First-principles data

Within vdW-DF-C09, a (001)-oriented surface of VCs2F4 in I4/mmm, No. 139 (14.6 Å film) (remark: not the ground state; doubtful: it includes the strain energy of another functional's geometry) is found to have a surface energy of 0.25 J/m².
Ir2SrO6 in P-31m, No. 162 was studied in LDA, where its density of states within about 0.4 eV of the Fermi level equals 0.752 states/eV per atom, its spin polarisation near the Fermi level equals 4.66 % and its largest spin moment on one atom equals 0.377 μB.
The (10-10) surface of ZrRuAl in P-62m (14.7 Å film) was studied in HSE06 (remark: doubtful: it includes the strain energy of another functional's geometry), where its surface energy equals 1.86 J/m².
Within PBEsol, Co4Ni3Pt3 in Cmmm (remark: doubtful: it relaxed to a cell whose proportions differ from the given one's by over 8%) is found to have a density of states within about 0.4 eV of the Fermi level of 1.130 states/eV per atom, a spin polarisation near the Fermi level of -53.71 %, a shear modulus (Hill average) of 111.0 GPa, a Young's modulus (Hill average) of 289.1 GPa, a largest spin moment on one atom of 1.802 μB and an energy of mixing from Co2Pt3 and Co2Ni3 in the I4/mmm structure of -23.35 meV/atom.
Within PBEsol, ZnPdLa2 in P21/m, No. 11 is found to have a formation energy of -0.50 eV per atom.
Within r2SCAN, SnGe in Cm, No. 8 is found to have a density of states within about 0.4 eV of the Fermi level of 0.073 states/eV per atom.
Within MS-B86bl, a (110)-oriented surface of SnAgMg in F-43m, No. 216 (4.6 Å film) is found to have a work function of 4.07 eV.
Within r2SCAN+rVV10, Bi substituting for S in MgCd5STe5 in P3m1 (1 in 4) is found to have a net spin moment of the cell of 1 μB and a largest spin moment on one atom of 0.303 μB.
Within PBEsol, a (11-20)-oriented surface of ZrNa2TeO6 in R-3, No. 148 (5.5 Å film) is found to have a calculated smallest direct gap of 2.512 eV.
Within HSE06, a (10-11)-oriented surface of Ni6Nb2Ta5 in R-3m, No. 166 (8.3 Å film) is found to have a work function of 4.28 eV.
Within r2SCAN, Cu2AgPS4 in Pmn21, No. 31 is found to have a lattice constant a of 7.632 Å, a lattice constant b of 6.268 Å and a lattice constant c of 6.176 Å. In the lab, Cu2AgPS4 (Pmn21) shows a = 7.632, b = 6.292, c = 6.176 Å (single crystal, 293 K, single-crystal X-ray diffraction, on the paper's own axes).
A (110)-oriented surface of Cd2SeTe in I-42d, No. 122 (6.7 Å film) was studied in PBEsol, where its ionization energy equals 5.42 eV.
A Si(Al) center in AlInO2 in R-3m, No. 166 (1 in 7) was studied in HSE06 (remark: doubtful: it includes the strain energy of another functional's geometry), where its substitution energy equals 1.41 eV.
A (11-20)-oriented surface of Sn2Pb2MgS5 in R3m, No. 160 (4.0 Å film) was studied in r2SCAN, where its calculated smallest direct gap equals 2.192 eV.
AgPt5Mg6 in P2/m, No. 10 was studied in HSE06, where its density of states within about 0.4 eV of the Fermi level equals 0.204 states/eV per atom.
PbGa3Zn6Sr3Ge2 in Fmm2, No. 42 was studied in r2SCAN, where its density equals 6.393 g/cm³, its mean distance to the nearest neighbour equals 2.722 Å, its lattice constant a equals 6.178 Å, its lattice constant b equals 18.59 Å, its lattice constant c equals 11.00 Å and its mean distance from Ge to its 5 nearest neighbours equals 2.592 Å.
A film with its surfaces parallel to the (101) planes of AlCu4Sc5 (about 13 Å thick ({510} on the underlying cubic axes), with Ag for the outermost Cu) was studied in GAM, where its magnetic moment equals 0.04 μB per atom.
Within r2SCAN+SOC, Ta2NbWC4 in R3m is found to have a calculated band gap of 0.00 eV.
Within HSE12s, an O(Cl) center in a sheet of TeAsCl (1 in 12) (remark: doubtful) is found to have an electron affinity of 5.44 eV.
WK2O3S in C2/m, No. 12 was studied in DD-r2SCANH, where its calculated widest gap near the Fermi level equals 6.423 eV and its calculated gap between filled and empty levels equals 6.423 eV.
Within r2SCAN, a (11-20)-oriented surface of NiRbBr3 in P63/mmc, No. 194 (10.9 Å film) (remark: not the ground state) is found to have a surface energy of 0.17 J/m².
A (010)-oriented surface of NiGeP3 in Cc, No. 9 (5.3 Å film) was studied in HISS, where its density of states within about 0.2 eV of the Fermi level equals 0.380 states/eV per atom.
A (001)-oriented surface of ZnMgSi2O6 in C2/c, No. 15 (7.4 Å film) was studied in N12, where its ionization energy equals 6.08 eV.
A (010)-oriented surface of Pt2GeBi in Pbcm, No. 57 (7.3 Å film) was studied in r2SCAN (remark: doubtful: it includes the strain energy of another functional's geometry), where its surface energy equals 0.72 J/m².
Within N12-SX, Al3GaIn4N8 in Pm, No. 6 is found to have a calculated widest gap near the Fermi level of 2.242 eV and a calculated gap between filled and empty levels of 2.242 eV.
A (100)-oriented surface of PtIr8 in I4/mmm, No. 139 (16.3 Å film) was studied in r2SCAN+rVV10, where its work function equals 5.02 eV.
A film with its surfaces parallel to the (101) planes of AgTi (about 14 Å thick, with Cu for the outermost Ag) was studied in BLYP, where its work function equals 3.50 eV.
Within LDA, a neutral Na interstitial in Na5H4F in R-3m (30-atom cell) (remark: doubtful) is found to have a net spin moment of the cell of 0.000 μB and a largest spin moment on one atom of 0.000 μB.
Within HSE06, HgPb2S2I2 in C2/m, No. 12 is found to have a calculated smallest direct gap of 3.049 eV.
Within HSE06, Cu2NiCoMoNb3 in Pmm2, No. 25 is found to have a density of states within about 0.4 eV of the Fermi level of 0.484 states/eV per atom, a spin polarisation near the Fermi level of 11.12 % and a largest spin moment on one atom of 1.844 μB.
A neutral V(Pd) center (next to 5 Ga, 2 Ge and 6 Pd) in Ga3Pd4Ge in R3, No. 146 (32-atom cell, from the pure elements) was studied in r2SCAN+SOC (remark: doubtful: it includes the strain energy of another functional's geometry), where its formation energy equals 1.46 eV.
The (100) surface of V8Au in I4/mmm (4.4 Å film) was studied in HISS (remark: doubtful: it includes the strain energy of another functional's geometry), where its surface energy equals 2.93 J/m².